DFT results

HSEsol predicts that gamma-AlTi in P4/mmm has an enthalpy of formation of -0.48 eV per atom. Experimentally, AlTi (P4/mmm) has a formation enthalpy of -72.7 kJ/mol. r2SCAN+D4 gives calcite-type BFeO3 (remark: the highest of several in any direction; with HSE06's ε∞) a Γ-point LO phonon wavenumber of 1393 cm⁻¹. r2SCAN+rVV10 gives cubic Laves phase Al2La a lattice parameter along the a axis of 8.111 Å. As measured, it has a = 8.13 Å (MgCu2 type). r2SCAN0 predicts that BaS2Sn in P2_1/c has a theoretical band gap of 3.16 eV. Measurements on BaS2Sn (P21/c) find a band gap of 2.4 eV (monoclinic). DFT (LDA) predicts that chalcopyrite As2CdGe has a volume per atom of 24.2 Å3/atom. DFT-r2SCAN predicts that BeAlSiO4(OH) in P21/c has an optical permittivity ε_opt of 2.73. CAM-B3LYP gives zinc blende AlP in F-43m (geometry: r2SCAN) a theoretical band gap of 5.11 eV. Experimentally, it has a band gap of 2.45 eV (300 K). DFT-r2SCAN gives hydrophilite (CaCl2) a cohesive energy (Ec) of 4.30 eV per atom. Experiment gives it a cohesive energy of 4.17 eV per atom (heats of formation). vdW-DF-cx predicts that spinel CdCr2Se4 in Fd-3m has a net spin moment of 0.86 μ_B/atom. Measurements on it find a saturation moment per atom of 0.803 μB (spinel). PBE+D3 predicts that CoTiO3 in R-3 (remark: D3 may have made this false) has a theoretical lowest direct bandgap of 0.18 eV. r2SCAN0 gives Cs3Cu2I5 in Pnma (r2SCAN+rVV10 optimized structure) a theoretical band gap of 4.87 eV. Experimentally, it has a band gap of 3.8 eV (single crystal). B3LYP predicts that chalcopyrite As2GeMn has a theoretical lowest direct bandgap of 1.79 eV. BEEF-vdW gives OsSb2 in Pnnm a volume per atom of 22.4 Å3/atom. When it is measured, the volume is 21.24 Å³/atom (298 K, diffraction). DFT-r2SCAN gives AsNaS2 in P2_1/c an enthalpy of formation of -0.72 eV per atom. DFT-PBEsol predicts that bixbyite In2O3 in Ia-3 has an optical permittivity ε_opt of 4.92. When In2O3 (Ia-3) is measured, the electronic permittivity is 4.6 (bixbyite). r2SCANh gives Ag2Mo2O7 in P-1 a theoretical band gap of 2.94 eV. In the lab, it shows a band gap of 2.63 eV (diffuse reflectance). DFT-PBEsol gives Al6BeO10 in P2_1/c a lattice parameter along the a axis of 8.942 Å, a cell parameter along the b axis of 13.852 Å, a c of 9.575 Å and a lattice parameter β of 90.03 degrees. QSGW gives ClNa3O4W in P4/nmm (geometry: r2SCAN) a theoretical band gap of 9.22 eV. r2SCAN+D3 gives CsCl-type BrTl in Pm-3m an optical permittivity ε_opt of 5.59. Experimentally, BrTl (Pm-3m) has an electronic permittivity of 5.64 (low temperature). LAK predicts that stannite-type CdCu2Se4Sn has a volume per atom of 26.0 Å3/atom. Measurements on it find a volume of 24.26 Å³/atom (diffraction). DFT-PBEsol gives Heusler AlNi2Zr a volume per atom of 13.9 Å3/atom. DFT-PBEsol gives alpha-Ag3O4V a theoretical lowest direct bandgap of 1.11 eV. r2SCAN+rVV10 gives Ba4Au3Ge20 in Pm-3n a longitudinal sound speed cl of 4.02 km/s, a vT of 2.14 km/s and a Debye temperature of 248 K. As measured, it has a Debye temperature of 249 K (type-I clathrate, calorimetric, heat capacity). r2SCAN+rVV10 gives monazite CeO4P a cohesive energy (Ec) of 6.50 eV per atom. DFT-PBE predicts that mohite (Cu2S3Sn) has a volume per atom of 20.6 Å3/atom. When Cu2S3Sn (Cc) is measured, the volume is 20.06 Å³/atom (293 K, diffraction). vdW-DF3-opt2 predicts that Cl3Ta in C2/m has a spin moment per Ta atom of 0.00 Bohr magnetons. vdW-DF2 predicts that rutile F2Mg in P4_2/mnm has a rigidity modulus μ of the isotropic aggregate of 50.6 GPa, a Young's modulus of a randomly oriented polycrystal of 129 GPa, an orientation-averaged Poisson's ratio of 0.274, an elastic modulus C11 of 130 GPa, an elastic modulus C12 of 84.7 GPa and an elastic modulus C13 of 58.1 GPa. As measured, F2Mg (P42/mnm) has a shear modulus of 54.6 GPa (rutile, single crystal, 293 K, Hill average from single-crystal constants, ultrasonic pulse), a Young's modulus of 136 GPa (surface modulus of uncoated optical substrate), a Poisson's ratio of 0.269, a C11 of 138 GPa (single crystal), a C12 of 88 GPa (single crystal) and a C13 of 62 GPa (single crystal). revPBE+D3 predicts that α-Bi2Mo3O12 (remark: D3 may have made this false; it relaxed far from the starting structure) has an εs of 28.3. In experiments on it, the static permittivity is 19 (ceramic, at microwave frequency). DFT (LDA) predicts that γ-CuI in F-43m has an optical permittivity ε_opt of 6.80. Experimentally, it has an electronic permittivity of 5.5 (zincblende). r2SCAN+D3 gives L12 PdAu3 in Pm-3m a lattice parameter along the a axis of 4.042 Å. DD-r2SCANH with spin-orbit coupling predicts that CsCl-type CsI in Pm-3m (on the r2SCAN+rVV10 structure) has a theoretical lowest direct bandgap of 6.13 eV. Measurements on it find a band gap of 6.3 eV (B2 (CsCl-type)). G0W0@r2SCAN predicts that CoGa2O4 in Imma (using the r2SCAN+U-optimized structure) has a theoretical lowest direct bandgap of 2.20 eV.